Computed values

Q: What does PBEsol give for Pb3ZnSSe3 (space group Amm2) (at 1 GPa) (remark: doubtful: the gap is so narrow that the bands may be crossed or inverted)?
A: The computed min. direct gap is 0.120 eV.

Task: estimate the LDA result for ZrSiC2 (space group P3m1).
Answer: computed min. direct gap 0.318 eV

Task: estimate the PBEsol result for Sc2S3 (space group Fddd) (at 1.5 GPa).
Answer: computed min. direct gap 0.748 eV
In the lab, Sc2S3 (Fddd) at ambient pressure shows a band gap of 2.8 eV.

Q: What does PBEsol give for silver orthothiophosphate (space group I-42m) (-3% biaxial strain in the (001) plane, other dimensions held)?
A: The computed min. direct gap is 1.364 eV.
In the lab, unstrained Ag3PS4 (Pmn21) shows an optical gap of 2.43 eV (at room temperature, by diffuse reflectance).